HSE gives La7Al (space group Fm-3m) (remark: doubtful: it includes the strain energy of another functional's geometry) an E$_{f}$ of 0.0 eV per atom.
SevenNet-0 (machine-learned potential) predicts that calcium carbonate (space group C2/m, monoclinic) has an E$_{f}$ of -2.3 eV per atom. When CaCO3 (R-3c) is measured, the formation enthalpy is -1206.9 kJ/mol (298 K).
HSE gives ordered FrCs$_{1.5}$Na$_{0.5}$H$_{3}$ (space group Cm, monoclinic) an E$_{f}$ of -0.1 eV per atom.
GGA-PBEsol gives Ti$_{4}$Cr$_{4}$CN$_{3}$ (space group I4mm, tetragonal) an E$_{f}$ of -1.1 eV per atom.
SevenNet-0 (machine-learned potential) predicts that c-titanium disulfide has an E$_{f}$ of -1.3 eV per atom. Experimentally, TiS2 (P-3m1) has a formation enthalpy of -407 kJ/mol (powder, thermochemical tables of Kubaschewski et al.).
PET-MAD-S 1.6 (machine-learned potential) gives Hf$_{2}$TaV$_{3}$C$_{4}$ (space group C2, monoclinic) an E$_{f}$ of -0.8 eV per atom.
LDA gives Zr$_{3}$S$_{5}$Te (space group P31m, trigonal) an E$_{f}$ of -1.5 eV per atom.
r²SCAN gives ordered Mg$_{0.25}$Hg$_{0.5}$Zn$_{0.25}$Se$_{0.25}$Te$_{0.75}$ (space group Cm, monoclinic) an E$_{f}$ of -0.5 eV per atom.
MACE-MPA-0 (machine-learned potential) gives NbCoSi (space group P$\bar{6}$2m, hexagonal) an E$_{f}$ of -0.7 eV per atom.
MACE-MPA-0 (machine-learned potential) predicts that Zr$_{8}$Pd (space group I4/mmm, tetragonal) has an E$_{f}$ of -0.1 eV per atom.
vdW-DF3-opt1 gives Nb4AlSiC2 (space group P-6m2) (remark: doubtful: it includes the strain energy of another functional's geometry) an E$_{f}$ of -0.6 eV per atom.
r²SCAN predicts that LuCuOS (space group R$\bar{3}$m, rhombohedral) has an E$_{f}$ of -2.2 eV per atom.
rev-vdW-DF2 gives SrPd$_{2}$Au (space group R$\bar{3}$m, rhombohedral) (remark: doubtful: it includes the strain energy of another functional's geometry) an E$_{f}$ of -0.5 eV per atom.
PET-OMAD-S (machine-learned potential) predicts that TiTaCu$_{2}$ (space group Fm$\bar{3}$m, cubic) has an E$_{f}$ of 0.1 eV per atom.
rVV10 gives ScSeF (space group C2/m, monoclinic) an E$_{f}$ of -2.7 eV per atom.
HSE gives Cs$_{2}$PdSe$_{2}$ (space group Immm, orthorhombic) an E$_{f}$ of -1.0 eV per atom.
rVV10 gives Li$_{2}$ZrI$_{6}$ (space group R$\bar{3}$, rhombohedral) an E$_{f}$ of -1.4 eV per atom.
HSE gives LaY$_{2}$O$_{4}$I (space group P4/mmm, tetragonal) an E$_{f}$ of -3.3 eV per atom.
optB88-vdW gives WNiB (space group Cmcm, orthorhombic) an E$_{f}$ of -0.3 eV per atom.
HSE predicts that Cd$_{3}$SSe$_{2}$ (space group I$\bar{4}$m2, tetragonal) has an E$_{f}$ of -0.8 eV per atom.
r2SCAN+rVV10 gives Zr$_{3}$CuZn$_{2}$ (space group P4/mmm, tetragonal) an E$_{f}$ of -0.2 eV per atom.
PET-OMAD-S (machine-learned potential) gives ZnInPS (space group R3m, rhombohedral) an E$_{f}$ of -0.5 eV per atom.
PET-OMat-S (machine-learned potential) predicts that ordered Pd$_{2}$Ge$_{0.5}$Si$_{0.5}$ (space group P4/mmm, tetragonal) has an E$_{f}$ of -0.5 eV per atom.
PET-MAD-S 1.6 (machine-learned potential) gives AlIn3S2Se4 (space group Cm) an E$_{f}$ of -0.8 eV per atom.